First-principles data

formula  space group  functional  result  experiment
BaLa2In2S7  Pbam  DFT-r2SCAN  b lattice parameter 12.504 Å; cell parameter along the c axis 4.088 Å  -
CsYHgSe3  Cmcm  DFT-r2SCAN  b lattice parameter 16.128 Å; cell parameter along the c axis 11.118 Å  a = 4.223, b = 15.839, c = 10.997 Å (153 K, diffraction, on the paper's own axes)
CaAl4O7  C2/c  DFT-r2SCAN  b lattice parameter 8.874 Å; cell parameter along the c axis 5.452 Å; crystallographic angle β 106.35 °  a = 12.894, b = 8.89, c = 5.449 Å (powder, X-ray diffraction, on the paper's own axes)
karrooite (MgTi2O5)  Cmcm  DFT-r2SCAN  b lattice parameter 9.715 Å; cell parameter along the c axis 10.005 Å  a = 3.739, b = 9.719, c = 10.016 Å (powder XRD, on the paper's own axes)
orthorhombic cadmium stannate  -  DFT-r2SCAN  b lattice parameter 9.940 Å  a = 5.546, b = 9.888, c = 3.193 Å (diffraction, on the paper's own axes)
perite (PbBiO2Cl)  -  DFT-r2SCAN  b lattice parameter 12.513 Å; cell parameter along the c axis 5.595 Å  a = 5.627, b = 12.425, c = 5.575 Å (diffraction, on the paper's own axes)
K3Nb2AsSe11  Cc  DFT-r2SCAN  b lattice parameter 13.173 Å; cell parameter along the c axis 10.042 Å; crystallographic angle β 100.10 °  -
β-Ga2Se3  Cc  DFT-r2SCAN  b lattice parameter 11.823 Å; cell parameter along the c axis 6.692 Å; crystallographic angle β 108.58 °  a = 6.661, b = 11.652, c = 6.649 Å (X-ray powder diffraction, on the paper's own axes)
srebrodolskite (dicalcium ferrite)  -  DFT-PBEsol  b lattice parameter 14.608 Å; cell parameter along the c axis 5.504 Å  a = 5.429, b = 14.771, c = 5.559 Å (diffraction, on the paper's own axes)
K2AgVS4  Fddd  DFT-PBE  b lattice parameter 13.250 Å; cell parameter along the c axis 22.741 Å  a = 5.807, b = 12.939, c = 22.296 Å (diffraction, on the paper's own axes)
RbPb2Cl5  P21/c  DFT-PBE  b lattice parameter 8.345 Å; cell parameter along the c axis 12.809 Å; crystallographic angle β 90.56 °  -
CaAlSiN3 (CASN)  Cc  DFT-PBEsol  b lattice parameter 5.652 Å; cell parameter along the c axis 5.033 Å; crystallographic angle β 90.14 °  -
NaGe3P3  Pmc2_1  DFT-r2SCAN  b lattice parameter 8.398 Å; cell parameter along the c axis 10.441 Å  a = 3.628, b = 8.407, c = 10.332 Å (93 K, diffraction, on the paper's own axes)
Ba2BiInS5  Cmc2_1  DFT-r2SCAN  b lattice parameter 18.510 Å; cell parameter along the c axis 12.899 Å  a = 4.253, b = 18.252, c = 12.685 Å (293 K, diffraction, on the paper's own axes)
K2SiO3 (potassium metasilicate)  P2_1/c  DFT-PBEsol  b lattice parameter 12.793 Å; cell parameter along the c axis 15.675 Å; crystallographic angle β 107.12 °  -
K3Cu3Th2S7  Cmcm  DFT-r2SCAN  b lattice parameter 14.174 Å; cell parameter along the c axis 24.694 Å  -
cotunnite-type lead bromide  -  DFT-r2SCAN  b lattice parameter 4.743 Å  a = 8.068, b = 4.767, c = 9.466 Å (on the paper's own axes)
Ta2NiS5 (tantalum nickel sulfide)  Cmcm  DFT-r2SCAN  b lattice parameter 12.745 Å; cell parameter along the c axis 15.165 Å  a = 3.415, b = 12.146, c = 15.097 Å (orthorhombic, earlier experimental structure determination, on the paper's own axes)
titanite (calcium titanium silicate)  C2/c  DFT-r2SCAN  b lattice parameter 8.695 Å; cell parameter along the c axis 7.035 Å  -
MoPt  Pmma  DFT-r2SCAN  b lattice parameter 2.730 Å  a = 4.475, b = 2.729, c = 4.914 Å (on the paper's own axes)
BaSO4 (barium sulfate)  Pnma  DFT-PBE  b lattice parameter 5.553 Å; cell parameter along the c axis 7.263 Å  a = 8.884, b = 5.457, c = 7.157 Å (diffraction, on the paper's own axes)
Zn2P2S6 (zinc phosphorus trisulfide)  C2/m  DFT-PBE  b lattice parameter 10.416 Å; cell parameter along the c axis 7.761 Å; crystallographic angle β 105.23 °  a = 5.98, b = 10.347, c = 6.806 Å (295 K, powder XRD, on the paper's own axes)
CsErZnTe3  Cmcm  DFT-r2SCAN  b lattice parameter 17.104 Å; cell parameter along the c axis 11.630 Å  a = 4.36, b = 16.706, c = 11.534 Å (153 K, diffraction, on the paper's own axes)
orthorhombic heptachromium tricarbide  -  DFT-PBEsol  b lattice parameter 6.859 Å; cell parameter along the c axis 11.938 Å  a = 4.526, b = 7.01, c = 12.142 Å (diffraction, on the paper's own axes)
Ba3P3O10Cl  Pca2_1  DFT-r2SCAN  b lattice parameter 5.608 Å; cell parameter along the c axis 14.198 Å  a = 14.277, b = 5.597, c = 14.159 Å (293 K, diffraction, on the paper's own axes)